Calculated properties

We ran SCAN on tetragonal Ni2B (space group I4/mcm) (remark: doubtful: it includes the strain energy of another functional's geometry) and found that its heat of formation is -0.29 eV per atom. When it is measured, the formation enthalpy is -63.8 kJ/mol, or -0.22 eV/atom (tetragonal, 298 K).

We ran HSE06 hybrid DFT on tetragonal ordered Ba0.75Sr0.25Mg (space group P4/mmm) (+3% axial strain in the [001] direction) and found that its density of electronic states g(E) within roughly 0.2 eV on either side of the Fermi level is 0.691 states/eV per atom.

We ran r2SCAN meta-GGA on cubic Ti3Cr5 (space group Im-3m) (remark: doubtful) and found that its heat of formation is 0.10 eV per atom.

We ran CHGNet 0.3.0+D3(BJ) (machine-learned potential) on orthorhombic C4H11NO2S (space group Pmn2_1) (remark: doubtful: it relaxed to a cell whose proportions differ from the given one's by over 8%) and found that its volume per atom is 8.4 Å³ per atom. In experiments on C4H11NO2S (Pmn21), the volume is 8.89 Å³/atom (100 K, diffraction).

We ran GGA-PBEsol on Sr2ScCuO6 (space group Fm-3m) and found that its heat of formation is -2.17 eV per atom.

We ran GGA-PBEsol on orthorhombic PtCu6 (space group Fmmm) (fixed CoCu6 cell) and found that its density of electronic states g(E) within roughly 0.2 eV on either side of the Fermi level is 0.315 states/eV per atom.

When monoclinic ordered Ba0.5Sr0.5Sn2 (space group P2/m) is calculated with r2SCAN meta-GGA, the density of electronic states g(E) within roughly 0.2 eV on either side of the Fermi level is 0.055 states/eV per atom.

We ran r2SCAN meta-GGA on monoclinic Pd8Sn2Bi (space group C2/m) (+1.6% axial strain in the [100] direction) and found that its volume per atom is 17.1 Å³ per atom.

We ran GGA-PBEsol on tetragonal Au2Ag2Ga (space group P4/mbm) and found that its heat of formation is -0.02 eV per atom.

We ran GGA-PBEsol on Sc2Rh4TlAl (space group P4/mmm) and found that its lowest zone-centre optic mode frequency (negative when imaginary) is 106.5 cm⁻¹.

When rhombohedral InGa6Sb5As2 (space group R3m) (-3% isotropic strain within the (0001) plane) is calculated with GGA-PBEsol, the volume per atom is 26.4 Å³ per atom.

We ran r2SCAN meta-GGA on hexagonal PuGa2 (space group P6/mmm) and found that its density of electronic states g(E) within roughly 0.2 eV on either side of the Fermi level is 0.922 states/eV per atom, its mean Fermi speed is 2.521 10⁵ m/s, its spin polarization near the Fermi level is 44.40 % and its maximum spin magnetic moment on a single atom is 5.332 μB.

We ran HSE06 hybrid DFT on a free-standing 2D crystal of ScGeBiTe4 (in-plane strain: +1.5%, biaxial) and found that its calculated E_gap is 1.19 eV.

When orthorhombic CaLaGaSn (space group Amm2) is calculated with HSE06 hybrid DFT, the volume per atom is 29.5 Å³ per atom.

We ran r2SCAN meta-GGA on rhombohedral MnCr2GeS6 (space group R3) (ordering with R3 symmetry, 100% of pairs unlike) and found that its maximum spin magnetic moment on a single atom is 4.325 μB.

We ran PET-OMat-S (machine-learned potential) on Lu2MoWN6 (space group R3) and found that its volume per atom is 12.3 Å³ per atom.

When orthorhombic MnFe4Pt3Pd4 (space group Pmmm) (applied [100]–[010] shear of +4.5%) is calculated with PBEsol+DMFT (remark: not the ground state), the largest long-lived d-shell local moment in the paramagnetic state is 3.873 μB and the largest instantaneous d-electron local moment is 3.984 μB.

We ran r2SCAN meta-GGA on Hf6ZnBi2 (space group P-62m) and found that its crystallographic density Dx is 13.13 g cm⁻³, its average nearest-neighbour interatomic distance is 2.845 Å, its lattice parameter a is 7.665 Å, its lattice parameter c is 3.865 Å and its first-shell ⟨d⟩ at the Hf site is 3.156 Å.

When triclinic CuPtF6 (space group P-1) is calculated with HISS (remark: doubtful), the directional harmonic mean hole mass ⟨1/mh*⟩⁻¹ is 4.250 m_e.

When orthorhombic GaSCl (space group Amm2) is calculated with PET-OMAD-S+D3(BJ) (machine-learned potential) (remark: doubtful: it relaxed to a cell whose proportions differ from the given one's by over 8%), the volume per atom is 23.4 Å³ per atom.

We ran GGA-PBEsol on orthorhombic RbAg3Br6 (space group Cmmm) and found that its density of electronic states g(E) within roughly 0.2 eV on either side of the Fermi level is 0.354 states/eV per atom.

We ran rVV10 on C6H8O4 (space group P1) (remark: doubtful) and found that its me* is 2.54 m_e.

When La2Ir4GeSi3 (space group P-4m2) is calculated with N12 (remark: doubtful), the density of electronic states g(E) within roughly 0.2 eV on either side of the Fermi level is 0.593 states/eV per atom.

When tetragonal MgSc2Fe (space group P4/mmm) (+2% isotropic strain within the (001) plane) is calculated with r2SCAN meta-GGA (remark: without LO-TO splitting), the highest optical phonon frequency at Γ is 289 cm⁻¹.